Calculated properties

A freestanding sheet of VReSe<sub>4</sub> (on the lattice of VReS4) was studied in PBEsol, where its mean electron effective mass equals 0.46 m_e. Cs<sub>2</sub>FeGaS<sub>4</sub> (space group No. 5) (+3% biaxial strain in the (001) plane) was studied in LDA, where its largest spin moment on one atom equals 3.313 μB, its energy relative to the unstrained cell equals 5.090 meV/atom and its mean in-plane stress, positive in tension equals 1.002 GPa. SrMgS<sub>2</sub> (space group No. 166) (+2% uniaxial strain along [11-20], other dimensions held) was studied in PET-MAD-S 1.6 (machine-learned potential), where its energy relative to the unstrained cell equals 2.731 meV/atom and its uniaxial stress, positive in tension equals 1.945 GPa. Within PBEsol, GaAlO<sub>3</sub> (space group No. 8) (at 1.5 GPa) is found to have a longest distance from Ga to its first shell of neighbours of 2.075 Å and a change in volume of -0.814 %. Within PBEsol, GaAl<sub>2</sub>As<sub>3</sub> (space group No. 156) is found to have a density of 4.221 g/cm³, a mean distance to the nearest neighbour of 2.456 Å, a lattice constant a of 4.015 Å, a lattice constant c of 9.818 Å and a mean distance from the As site to its 4 nearest neighbours of 2.457 Å. Within PBEsol, Nb<sub>4</sub>AlC<sub>3</sub> (space group No. 194) (at 4 GPa) is found to have a change in volume of -1.667 %. Within non-SCC DFTB (tight binding), SiO<sub>2</sub> (silica) (space group No. 5) (-1.5% biaxial strain in the (001) plane) is found to have a volume of 15.9 Å³/atom. Measurements on unstrained SiO2 (P3221) find a volume of 12.56 Å³/atom (298 K, diffraction). Li4Ag2ZnSi (space group R3m) was studied in PBEsol, where its density of states within about 0.2 eV of the Fermi level equals 0.254 states/eV per atom. SrMg<sub>3</sub> (space group No. 194) (+2.25% biaxial strain in the (0001) plane) was studied in PBE, where its density of states within about 0.2 eV of the Fermi level equals 0.710 states/eV per atom and its mean in-plane stress, positive in tension equals 0.710 GPa. Ir3Pb (space group Pm-3m) was studied in rev-vdW-DF2 (remark: without LO-TO splitting), where its highest zone-center phonon frequency equals 162 cm-1. ordered InP<sub>0.5</sub>As<sub>0.5</sub> (space group No. 5) was studied in GFN1-xTB (tight binding), where its elastic Debye temperature equals 213.7 K. Within PBE, cubic cesium germanium iodide is found to have a volume of 44.2 Å³/atom. As measured, CsGeI3 (R3m) has a volume of 42.79 Å³/atom (293 K, diffraction).